Al4Pt2Li [No. 166] by r²SCAN => volume per atom 15.3 Å³ per atom
SnHfCl2F4 [No. 8] by optB86b-vdW => E_exf per unit area 37.9 meV/Å²
Cu3Nd3Sb4 [No. 160] by r2SCAN+rVV10 (remark: 4f moments left out) => magnetic moment 0.00 μB per atom
SnHf2C MAX phase by r²SCAN => magnetic moment 0.00 μB per atom
IrTaGe [No. 189] by HSE06 => calculated E_g 0.00 eV; vs measured: IrTaGe (cubic half-Heusler (LiAlSi-type), F-43m): band gap 1.64 eV (ceramic, 300 K, UV-vis diffuse reflectance)
AlGaZnNb [No. 47] by r²SCAN => B_0 137 GPa
AlNdCaO4 [No. 129] by HSE06 (remark: without spin-orbit coupling) => HSE06 Fermi surface complexity factor for electrons 1.2, smallest principal electron effective mass (HSE06) 0.54 m₀, effective mass m* of electrons along the axis of largest mass from the HSE06 hybrid functional 2.43 m₀, minimum vertical separation between the two lowest conduction bands near the CBM (HSE06) 1.03 eV, assured n-type complexity factor calculated with the HSE06 hybrid functional 1.2, assured electron DOS mass m_de calculated with the HSE06 hybrid functional 0.80 m₀
Sc2O3 [No. 12] by r2SCAN+rVV10 => volumetric mass density 3.84 g cm⁻³, formation energy with respect to competing phases 83 meV atom⁻¹, cohesive energy E_c 7.23 eV atom⁻¹; vs measured: Sc2O3 (Ia-3): cohesive energy 7.07 eV per atom (heats of formation); Sc2O3 (body-centred cubic, Ia-3): density 3.864 g/cm³
Al16Cu16GeTe15S16 [No. 1] by B3LYP => formation enthalpy -0.78 eV atom⁻¹
K2PbSnI2Cl4 [P21/c], (11-2) surface by r2SCAN+rVV10 (remark: perhaps lowered by a distortion) => γ_surf 0.21 J/m²
Mg3Ta2Mo2Si2N10 [P-3m1], (0001) surface by r²SCAN => work function 5.30 eV
ScClF2 [No. 63] by G0W0 from r2SCAN, before the exciton => calculated G0W0 band gap without excitonic effects 7.67 eV
Sc23AgSe24S24 [No. 1] by HSE06 => calculated E_g 0.38 eV
GaBe2PN4 [No. 31], (010) surface plane by r²SCAN => γ_surf 1.30 J/m²
Pb13Pd4Ca3 [No. 51] by r²SCAN => volume per atom 26.9 Å³ per atom
BaMgSb [P4/nmm] by r²SCAN => mean formation energy of a set of vacancies 0.48 eV
ZnNi4Zr [No. 216], (100) surface plane, spin polarization neglected by r²SCAN => γ_surf 2.24 J/m²
Ti4Nb2HgB10O2 [P-6m2] by r²SCAN => cohesive energy E_c 6.46 eV atom⁻¹, DOS at E_F 0.189 per eV per atom
Cd2CuTlS4 [No. 31] by r2SCAN+rVV10 => magnetic moment 0.00 μB per atom
HfErN2 [No. 141], neutral N vacancy defect (VN), in the nitrogen-rich limit by r²SCAN => defect formation enthalpy ΔH_f 4.35 eV
TlBiS2 [R-3m], neutral Bi vacancy, Bi-rich by r2SCAN+rVV10 => defect formation enthalpy ΔH_f 2.71 eV
Sn5As6 [No. 156], spin polarization neglected by r²SCAN => volume per atom 26.7 Å³ per atom
La2MgZrO6 [P21/c] by HSE06 => magnetic moment 0.00 μB per atom
Nb3TiS6 [No. 182] by r2SCAN+rVV10 => volume per atom 18.0 Å³ per atom